Computed values

When gallium nitride (GaN) (P-6m2, no. 187) is calculated with GGA-PBE, the density is 6.743 g cm⁻³, the average nearest-neighbor distance is 2.181 Å, the unit cell dimension a is 2.978 Å, the c-axis lattice parameter is 2.684 Å and the minimum distance from Ga to any other atom is 2.181 Å. When GaN (P63mc) is measured, the density is 6.15 g/cm³ (298 K).

We ran DFT-LDA on cubic boron nitride and found that its theoretical band-gap energy is 4.3 eV. Experimentally, BN (F-43m) has a band gap of 6.1 eV (cubic).

We ran GGA-PBEsol on bismuth niobate (BiNbO₄) (Cmmm, no. 65) and found that its volume per atom is 14 Å^3/atom. Experiment gives BiNbO4 (P-1) a volume of 13.55 Å³/atom (diffraction).

When Cr3ZrCN3 (P3m1) is calculated with PET-OMat-S (machine-learned potential), the B0 is 244 GPa.

When YScAl2O6 (I-42m) is calculated with MACE-MPA-0+D3(BJ) (machine-learned potential) (remark: without LO-TO splitting), the highest optical phonon frequency at Γ is 816 1/cm.

When WTaS₃Se (P3m1, no. 156) is calculated with GGA-PBE, the DOS near EF (about ±0.2 eV) is 0.408 states/eV per atom.

When Ga₅As₃Sb₂ (C2, no. 5) is calculated with GGA-PBE, the volume per atom is 26 Å^3/atom.

When In₃AlGa₂As₆ (P31m, no. 157) is calculated with r²SCAN, the transverse sound velocity vt of the polycrystalline aggregate is 2.596 km/s and the Debye characteristic temperature from elastic data is 291.9 K.

We ran GFN1-xTB (tight binding) on LiInC₁₂ (P6/mmm, no. 191) (remark: without LO-TO splitting) and found that its highest optical phonon frequency at Γ is 1420 1/cm.

We ran GGA-PBE on KNaCoF₄ (Fmm2, no. 42) and found that its formation energy is -2.3 eV per atom.

When KNaPbN₂ (P-4m2, no. 115) (+0.75% uniaxial deformation along [110]) is calculated with rev-vdW-DF2 (remark: doubtful), the DOS near EF (about ±0.2 eV) is 0.175 states/eV per atom.

We ran optB88-vdW on Hf₄S₅Te₃ (Pm, no. 6) and found that its DOS near EF (about ±0.4 eV) is 0.145 states/eV per atom.

We ran GGA-PBE on InAlN₂ (P3m1, no. 156) and found that its formation energy is -0.5 eV per atom.

We ran GGA-PBEsol on ZB indium phosphide (+2.4% (001) biaxial strain, out-of-plane dimension fixed) and found that its E_strain is 12.74 meV per atom and its average in-plane normal stress (+ tensile, − compressive) is 3.178 GPa.

When 3C-gallium phosphide is calculated with B3LYP, the theoretical band-gap energy is 2.9 eV. In experiments on GaP (F-43m), the band gap is 2.2 eV.

We ran GGA-PBEsol on Fe₉Co₅Ni₂ (P4/mmm, no. 123) (-3.6% uniaxial deformation along [100]) and found that its DOS near EF (about ±0.4 eV) is 0.946 states/eV per atom, its spin polarization around the Fermi energy is -59.83 %, its largest on-site spin moment is 2.658 Bohr magnetons and its uniaxial stress (tension positive) is -4.197 GPa.